HSE06 hybrid DFT run on BeZnAl2As2Te2 [P-421m] finished: computed VBM–CBM gap = 2.39 eV
HSE06 hybrid DFT run on Sr3HgSnS4F4 [C2221] finished: computed VBM–CBM gap = 2.69 eV
HSEsol run on Bi2Mg16Cd7Te23 [P1] finished: computed VBM–CBM gap = 1.41 eV
G0W0 with spin-orbit coupling run on K9Hg5TlTe5 [I-4] finished: computed VBM–CBM gap = 2.08 eV
HSE06 hybrid DFT run on CaGd2MgAlSi3O11N [F222] finished: computed VBM–CBM gap = 3.24 eV
HSE06 hybrid DFT run on K2Au2TiTe4 [P42/mcm] finished: computed VBM–CBM gap = 1.12 eV
GW (G0W0@r2SCAN) run on Al2Te2Se [Cmc21], start: r²SCAN finished: computed VBM–CBM gap = 3.00 eV
HSE06 hybrid DFT run on Al8OsW11O48 [P2] finished: computed VBM–CBM gap = 2.51 eV
HSE06 hybrid DFT run on BaHfGe2O7 [P21/c] finished: computed VBM–CBM gap = 5.71 eV
HSE06 hybrid DFT run on KCuTe [P63/mmc] finished: computed VBM–CBM gap = 1.61 eV
r2SCAN+rVV10 run on BaBeTe2 [I-42d] finished: computed VBM–CBM gap = 1.20 eV
HSE06 hybrid DFT run on MgGa2Se4 [I-4] finished: computed VBM–CBM gap = 2.91 eV; vs measured: band gap 2.96 eV (defect chalcopyrite-like, tetragonal, powder, 300 K, UV-Vis-NIR diffuse reflectance)